Computed values

Task: estimate the r²SCAN result for tetragonal NbIrCo2 [P4/mmm].
Answer: energy of formation -0.24 eV per atom

Task: estimate the PBE result for trigonal VSi4C4Sn [P3m1].
Answer: energy of formation 0.29 eV per atom

Q: What does PBE give for rhombohedral ordered In0.5Al0.5P0.25As0.75 [R3m] (remark: doubtful: it includes the strain energy of another functional's geometry)?
A: The energy of formation is -0.35 eV per atom.

Q: What does LDA give for Li2CdSnGa2 [R3m] (remark: doubtful: it includes the strain energy of another functional's geometry)?
A: The energy of formation is -0.20 eV per atom.

Task: estimate the r²SCAN result for rhombohedral AgAlS2 [R3m] (remark: doubtful: it includes the strain energy of another functional's geometry).
Answer: energy of formation -0.83 eV per atom

Q: What does PBE give for tetragonal ordered Mg0.75Zn0.25O [I4/mmm]?
A: The energy of formation is -2.38 eV per atom.

Q: What does MACE-MPA-0+D3(BJ) (machine-learned potential) give for rhombohedral CaAl2TiO6 [R32]?
A: The energy of formation is -3.10 eV per atom.

Task: estimate the r²SCAN result for orthorhombic InB3N4 [Imm2] (remark: doubtful: it includes the strain energy of another functional's geometry).
Answer: energy of formation -0.15 eV per atom

Q: What does r²SCAN give for tetragonal LaCuAl3 [I4mm]?
A: The energy of formation is -0.52 eV per atom.

Task: estimate the r²SCAN result for trigonal Ti4In2CN [P-3m1] (remark: doubtful: it includes the strain energy of another functional's geometry).
Answer: energy of formation -1.02 eV per atom

Task: estimate the PBE result for trigonal HfNb2CN2 [P-3m1].
Answer: energy of formation -1.16 eV per atom

Q: What does revPBE give for monoclinic CdTiSi2O7 [C2]?
A: The energy of formation is -2.36 eV per atom.

Q: What does PBEsol give for cubic Tl2AgTiF6 [Fm-3m] (remark: doubtful: the cells may be in different spin or electronic states, so their differences needn't come from the stated change)?
A: The energy of formation is -2.21 eV per atom.

Q: What does PBE give for cubic Lu3ZrN4 [Pm-3m]?
A: The energy of formation is -1.79 eV per atom.

Task: estimate the rSCAN result for orthorhombic MoTi2VO8 [Cmm2] (remark: doubtful: it includes the strain energy of another functional's geometry).
Answer: energy of formation -2.85 eV per atom

Task: estimate the LDA result for orthorhombic ordered Zr0.25Hf0.75O2 [Cmmm] (remark: doubtful).
Answer: energy of formation -3.78 eV per atom

When ThRu2 (Fd-3m) is measured, the formation enthalpy is -86.5 kJ/mol (give or take 0.017, by direct synthesis calorimetry).
Q: What does r²SCAN give for MgCu2-type ThRu2?
A: The energy of formation is -0.31 eV per atom.

Task: estimate the PET-OMat-S (machine-learned potential) result for TiWCo6 [P4/mmm].
Answer: energy of formation -0.18 eV per atom

Task: estimate the LDA result for BeCdZnS3 [P3m1] (remark: doubtful: it includes the strain energy of another functional's geometry).
Answer: energy of formation -0.81 eV per atom

Q: What does PBE give for tetragonal Sr2HfSnO6 [P4/mmm]?
A: The energy of formation is -2.79 eV per atom.

Task: estimate the PBE result for rhombohedral Ta2MoCo9 [R-3m] (remark: doubtful: it includes the strain energy of another functional's geometry).
Answer: energy of formation -0.12 eV per atom

Task: estimate the PET-MAD-S 1.6 (machine-learned potential) result for monoclinic Al2B4N5P [Cm] (remark: doubtful: it includes the strain energy of another functional's geometry).
Answer: energy of formation -0.74 eV per atom

Task: estimate the PBEsol result for tetragonal ordered CsPbBr0.5Cl2.5 [I4/mmm].
Answer: energy of formation -1.52 eV per atom

Q: What does PBE give for Ca3SSe2 [P3m1]?
A: The energy of formation is -1.99 eV per atom.

Q: What does AM05 give for Sn4ZrGe3 [P3m1] (remark: doubtful: it includes the strain energy of another functional's geometry)?
A: The energy of formation is 0.24 eV per atom.

Task: estimate the SevenNet-l3i5 (machine-learned potential) result for tetragonal Al3As2Sb [I-4m2].
Answer: energy of formation -0.36 eV per atom

Q: What does LDA give for tetragonal LaMnSi [P4/nmm] (ferromagnetic configuration) (remark: doubtful: it includes the strain energy of another functional's geometry)?
A: The energy of formation is -0.46 eV per atom.

Task: estimate the SevenNet-0 (machine-learned potential) result for tetragonal Hf4N3 [I4/mmm].
Answer: energy of formation -1.55 eV per atom

Task: estimate the WC result for orthorhombic ordered AlP0.75Sb0.25 [Amm2] (remark: doubtful: it includes the strain energy of another functional's geometry).
Answer: energy of formation -0.42 eV per atom

Q: What does PBEsol give for tetragonal ordered In0.5Al0.5P0.5Sb0.5 [P-4m2]?
A: The energy of formation is -0.17 eV per atom.

Q: What does PBE give for tetragonal SrCaHfRuO6 [I-4] (remark: doubtful: it includes the strain energy of another functional's geometry)?
A: The energy of formation is -2.65 eV per atom.

Q: What does r²SCAN give for monoclinic ordered WGe0.5Si1.5 [C2/m] (remark: doubtful: it includes the strain energy of another functional's geometry)?
A: The energy of formation is -0.18 eV per atom.